Simulation summary

According to r²SCAN, LiLaBi2 in P4/nmm has an average volume per atom of 28.8 Å^3/atom.
At the r²SCAN level, V₂TiB₂C in Cmmm shows an average volume per atom of 9.4 Å^3/atom.
At the r²SCAN+U level, Ni₇Zn₂O₁₀ in C2/m shows an average volume per atom of 9.5 Å^3/atom.
At the HSE06 level, WBa₂RaO₆ in I4/m shows an average volume per atom of 17.3 Å^3/atom.
At the PBE level, V₄TaHf in F4̄3m shows an average volume per atom of 15.7 Å^3/atom.
At the PBE level, Zn2GeS4 in I-42m shows an average volume per atom of 22.0 Å^3/atom.
At the r²SCAN level, HfPb₂GeO₆ in Fm3̄m shows an average volume per atom of 12.5 Å^3/atom.
At the r²SCAN level, VThO₄F in P2₁/c shows an average volume per atom of 14.4 Å^3/atom.
According to r²SCAN, Co₄MgP₂ in P4₂/mnm has an average volume per atom of 11.7 Å^3/atom.
At the r²SCAN level, GaV₃Ta₂ in P6₃/mmc shows an average volume per atom of 14.9 Å^3/atom.
According to r²SCAN, Fe₄TmGe₂ in P4₂/mnm has an average volume per atom of 14.9 Å^3/atom.
According to r²SCAN, RaCO₃ in P6₃mc has an average volume per atom of 16.4 Å^3/atom.
At the r²SCAN level, UOs2BeSi in P4/nmm shows an average volume per atom of 15.5 Å^3/atom.
Measurements on SbAsF8 (P21/m) find a volume of 15.48 Å³/atom (diffraction). According to r²SCAN+D3, SbAsF₈ in P1 has an average volume per atom of 15.3 Å^3/atom.
At the r²SCAN level, Nd₆O₁₀ in C2/m shows an average volume per atom of 15.3 Å^3/atom.
According to r²SCAN+D4, AuTe₂Br in Cmcm has an average volume per atom of 28.7 Å^3/atom.
At the r²SCAN+rVV10 level, ZrSeS in P3m1 shows an average volume per atom of 24.2 Å^3/atom.
Measurements on Zr2Ag (I4/mmm) find a volume of 21.08 Å³/atom (diffraction). At the PBE level, Zr2Ag in I4/mmm shows an average volume per atom of 21.5 Å^3/atom.
Experiment gives Li3BN2 (P42/mnm) a volume of 9.45 Å³/atom (diffraction). At the r²SCAN level, Li₃BN₂ in C2/c shows an average volume per atom of 9.2 Å^3/atom.
According to PBE, OsGe₂ in Fm3̄m has an average volume per atom of 17.7 Å^3/atom.
At the r²SCAN level, Pd₁₂Fe₃Ce in R3̄m shows an average volume per atom of 15.2 Å^3/atom.
According to r²SCANh, PdK₂H₄ in P4/mmm has an average volume per atom of 18.2 Å^3/atom.
According to r²SCAN+rVV10, Cr₂ZnO₂Cl₄ in C2/m has an average volume per atom of 19.1 Å^3/atom.
At the r²SCAN level, Mn₂CsF₅ in I422 shows an average volume per atom of 19.7 Å^3/atom.
According to r²SCAN, Ba5IrPb2 in Fmmm has an average volume per atom of 40.5 Å^3/atom.
When WSe2 (P63/mmc) is measured, the volume is 20.15 Å³/atom (diffraction). According to r²SCAN+rVV10, WSe₂ in P6̄m2 has an average volume per atom of 22.6 Å^3/atom.
At the r²SCAN level, YPS in P4/nmm shows an average volume per atom of 19.4 Å^3/atom.
According to r²SCAN+U, Mo₂MnO₇ in R3̄ has an average volume per atom of 19.6 Å^3/atom.
In experiments on LiBr (Fm-3m), the volume is 20.81 Å³/atom (diffraction). At the r²SCAN+rVV10 level, rocksalt LiBr in Fm3̄m shows an average volume per atom of 20.1 Å^3/atom.
According to r²SCAN, AgPt₂Si in Cmcm has an average volume per atom of 15.6 Å^3/atom.
According to r²SCAN+rVV10, Cs₃SbS₃ in Cmc2₁ has an average volume per atom of 39.5 Å^3/atom.
According to r²SCAN, PbHgSr in P6₃/mmc has an average volume per atom of 32.1 Å^3/atom.